DFT results

- AlGaAsN (I212121): PET-OMat-S (machine-learned potential) isotropic shear modulus μ (Hill approximation) 62.25 GPa, Young's modulus E in the Hill approximation 155.1 GPa, ν_VRH 0.245, longitudinal wave velocity of the polycrystalline aggregate 6.247 km s⁻¹, v_t (polycrystal) 3.629 km s⁻¹, Debye temperature Θ_D from the average sound velocity 472.8 K
- cubic perovskite BaZrO3, initial space group R3m: PBE isotropic shear modulus μ (Hill approximation) 91.48 GPa, Young's modulus E in the Hill approximation 227.8 GPa, elastic stiffness coefficient c11 288.9 GPa, elastic stiffness coefficient c12 78.87 GPa, elastic stiffness coefficient c44 83.43 GPa; vs experimental value: shear modulus 103 GPa (cubic perovskite), Young's modulus 243 GPa
- matlockite-type SrFCl, under biaxial strain of -2.4% in the (001) plane: r2SCAN average electron effective mass 0.53 m_0
- Se (P3121), under biaxial strain of +1.5% in the (0001) plane: r2SCAN+rVV10 wavenumber of the lowest-lying optical phonon at the Brillouin zone centre (negative if imaginary) 104.5 cm⁻¹
- TiAl (C2/m): PBE density of states within about 0.2 eV of the Fermi energy 0.679 states/eV per atom
- Zn3PAs (Pmm2): PW91 density of states within about 0.2 eV of the Fermi energy 0.112 states/eV per atom
- ScBiO2Te (I4mm): MACE-MPA-0+D3(BJ) (machine-learned potential) mean atomic volume 17.9 Å^3/atom
- GeC (Cm), +2.4% uniaxial strain along [010]: PBEsol longest Ge–neighbour distance in the first coordination sphere 2.552 Å, average transverse strain -0.344 %
- Mo4CP2 (P-62m): SevenNet-l3i5 (machine-learned potential) mean atomic volume 13.3 Å^3/atom
- cubic Mg2Ge, P = 1 GPa: PBE hole effective mass (harmonic mean over directions) 0.111 m_0; vs experimental value: Mg2Ge (Fm-3m) at ambient pressure: hole mass 0.31 m_e
- Lu3Ru2 (P63/m): RPBE (remark: doubtful) density of states within about 0.2 eV of the Fermi energy 0.450 states/eV per atom
- Fe3NiO4 (Pmmm), under biaxial strain of +1% in the (001) plane: PBEsol lattice constant a 3.035 Å, cell length b 4.272 Å, lattice parameter c 5.869 Å, ρ 6.334 g/cc, ⟨d_NN⟩ 2.106 Å, minimum first-shell coordination distance d_min of O 2.093 Å